At the BEEF-vdW level, cubic ordered Na0.25Li0.75Cl0.75Br0.25 [Pm-3m, #221] shows a bulk modulus of 29 GPa. At the r2SCAN+SOC level, orthorhombic GaZnZrHf [F222, #22] shows a density of states within about 0.4 eV of the Fermi level of 0.615 states/eV per atom. At the PBEsol level, tetragonal Ga2CoMn3W2 [I4mm, #107] shows a bulk modulus of 249 GPa. According to PET-OMAD-S (machine-learned potential), orthorhombic Au8WTa [Cmmm, #65] has a bulk modulus of 183 GPa. According to PBEsol, rhombohedral Ca8BaP6 [R-3, #148] has a mean electron effective mass of 0.73 electron masses. According to PBEsol, hexagonal CsNa2 [P6_3/mmc, #194] has a volume of 53.9 Å³ per atom. According to HSE06, orthorhombic ordered In0.6Ga0.4P0.6As0.4 [Imm2, #44] (+2% biaxial strain parallel to (001)) has a volume of 25.0 Å³ per atom. At the PBEsol level, tetragonal PtBa3O4 [I4/mmm, #139] (-1% biaxial strain parallel to (001)) (remark: without LO-TO splitting) shows a highest zone-center phonon frequency of 654 cm⁻¹. According to r2SCAN, orthorhombic PbGeSnSSe2 [Amm2, #38] has a density of 6.150 g/cm³, a mean distance to the nearest neighbour of 2.700 Å, a lattice constant a of 5.946 Å, a lattice constant b of 5.922 Å, a lattice constant c of 18.05 Å and a mean distance from Pb to its 6 nearest neighbours of 3.004 Å. At the PBEsol level, tetragonal PtIr [P4/mmm, #123] shows a resistivity from phonons at 300 K (in the basal plane) of 8.453 μΩ cm, a resistivity from phonons at 300 K (along c) of 7.205 μΩ cm, an electron-phonon coupling constant λ of 0.489 and an electrons' mean free path at 300 K of 5.398 nm. At the rVV10 level, In3Ga3S3Te2Se [P31m] shows a formation energy of -0.43 eV per atom. At the r2SCAN level, Sc5InGaN7 [R3m] (remark: without LO-TO splitting) shows a highest zone-center phonon frequency of 672 cm⁻¹. At the r2SCAN level, rhombohedral Al4C3 [R-3m] (-4.5% uniaxial strain along [1-100]) shows a volume of 11.1 Å³ per atom. Measurements on unstrained Al4C3 (R-3m) find a volume of 11.42 Å³/atom (diffraction). At the r2SCAN level, trigonal AlIn2N2Sb [P3m1, #156] shows a lowest optical phonon at the zone centre (negative if imaginary) of 15.74 cm⁻¹. According to r2SCAN, La2YLuPSbBi2 [Pm] has a volume of 31.1 Å³ per atom. At the r2SCAN level, orthorhombic silica [Ibam, #72] (uniaxial strain ∥ [100]: -3.6%) shows a longest distance from O to its first shell of neighbours of 1.625 Å and a mean transverse strain of -0.094 %. At the PET-MAD-S 1.6 (machine-learned potential) level, tetragonal ordered CsNa0.5Li0.5Se [P-4m2, #115] shows an elastic constant C44 of 8.98 GPa, a Poisson's ratio (Hill average) of 0.276, a longitudinal speed of sound in a polycrystal of 2.946 km/s, a transverse speed of sound in a polycrystal of 1.639 km/s and an elastic Debye temperature of 172.4 K. At the r2SCAN level, orthorhombic strontium plumbate shows a volume of 14.8 Å³ per atom. When it is measured, the volume is 14.54 Å³/atom (diffraction). According to PBEsol, tetragonal ZrBaN2 [P4/nmm, #129] has an elastic constant C33 of 138.3 GPa, an elastic constant C44 of 33.85 GPa, a Poisson's ratio (Hill average) of 0.336, a longitudinal speed of sound in a polycrystal of 5.227 km/s, a transverse speed of sound in a polycrystal of 2.597 km/s and an elastic Debye temperature of 332.3 K. According to r2SCAN, Mg2GeO4 [Fd-3m] has a lowest optical phonon at the zone centre (negative if imaginary) of 218.1 cm⁻¹, a mean lattice thermal conductivity at 300 K of 36.40 W/(m K) and a mean lattice thermal conductivity at 300 K with a single isotope of each element of 38.09 W/(m K). According to PBEsol, rhombohedral TiAl2SrO6 [R-3, #148] has a volume of 12.5 Å³ per atom. According to SevenNet-l3i5 (machine-learned potential), trigonal ordered Sc0.5In0.25Al0.25N [P3m1, #156] has a shear modulus (Hill average) of 48.79 GPa, a Young's modulus (Hill average) of 131.1 GPa, an elastic constant C11 of 225.9 GPa, an elastic constant C12 of 116.6 GPa, an elastic constant C13 of 108.6 GPa and an elastic constant C33 of 160.2 GPa. At the PBEsol level, orthorhombic NiPtGeSi [Pmc2_1, #26] shows a resistivity at 300 K of 16.8 μΩ cm. According to r2SCAN, orthorhombic NbTi2CN2 [Imm2, #44] has a resistivity at 300 K of 22.4 μΩ cm. According to optB86b-vdW, tetragonal PdAgNi2Ti8 [I4/mmm, #139] (remark: doubtful: it includes the strain energy of another functional's geometry) has an energy of mixing from Ti4NiPd and Ti4NiAg in the P4/mmm structure of 8.250 meV/atom. At the HSE06+BSE level, tetragonal ZnSr2O2ClBr [I4mm, #107] shows a binding energy of the lowest direct exciton of 0.612 eV and a refractive index at 589 nm with excitons of 1.985. According to HSE06, rhombohedral Sc2NiO [R3m, #160] has a volume of 13.9 Å³ per atom. At the rVV10 level, monoclinic CaN2Cl2 [C2/m, #12] (+1.6% biaxial strain parallel to (001)) (remark: without LO-TO splitting) shows a highest zone-center phonon frequency of 2311 cm⁻¹. At the HISS level, CoSnO2 [P63/mmc] shows a volume of 12.0 Å³ per atom. According to PBEsol+D3(BJ), tetragonal ordered AlAs0.5Sb0.5 [P-4m2, #115] has a volume of 25.2 Å³ per atom. At the PET-OMat-S (machine-learned potential) level, tetragonal ordered PtNiGe0.5Si0.5 [P4mm, #99] shows an elastic constant C44 of 39.23 GPa, a Poisson's ratio (Hill average) of 0.381, a longitudinal speed of sound in a polycrystal of 4.543 km/s, a transverse speed of sound in a polycrystal of 1.991 km/s and an elastic Debye temperature of 281.8 K. According to HSE06, trigonal ZnLiCsF6 [P312, #149] has a volume of 17.0 Å³ per atom.